Calculated properties

Crystal & Symmetry & Theory & Result & experiment \\
\hline
Tl$_{10}$Hg$_3$Cl$_{16}$ & I4/m, #87 & r²SCAN+rVV10 & net spin moment 0.00 μ_B/atom & - \\
Ag$_3$Hf$_2$F$_{14}$ & C2/m, #12 & PBE & volume 15.8 Å³ per atom & volume 14.76 Å³/atom (diffraction) \\
CsIO$_4$ (cesium metaperiodate) & I4$_1$/a, #88 & a fit to the RPA's screening (on r²SCAN's bands) & inverse screening radius 1.29 Å⁻¹ & - \\
Na$_2$SnP$_4$O$_{12}$ & P4/n, #85 & r2SCAN & high-frequency dielectric constant ε$_∞$ (r2SCAN) 2.86 & - \\
Zr2Mn2TlAl & Cmcm & PBE & volume 18.1 Å³ per atom & - \\
LiEuAs & P-6m2 & r2SCAN & volume 22.5 Å³ per atom & - \\
RbInSnCl$_6$ & Pna2$_1$, #33 & HSEsol & volume 33.5 Å³ per atom & - \\
Nd$_2$Zn$_6$Ge$_3$ & P$\bar{6}$2m, #189 & PBE & volume 19.0 Å³ per atom & volume 18.75 Å³/atom (diffraction) \\
SmNi3Sn2 & P6/mmm & PBE & volume 18.1 Å³ per atom & - \\
Co$_2$Be$_7$Si$_2$ & P3m1, #156 & PBE & formation enthalpy -0.22 eV/atom & - \\
Lu$_2$Hf$_2$BS$_3$ & P$\bar{3}$m1, #164 & PBE & volume 17.8 Å³ per atom & - \\
Mg$_2$Ti$_3$N$_5$ & I4$_1$/a, #88 & r2SCAN & compression modulus 235 GPa & - \\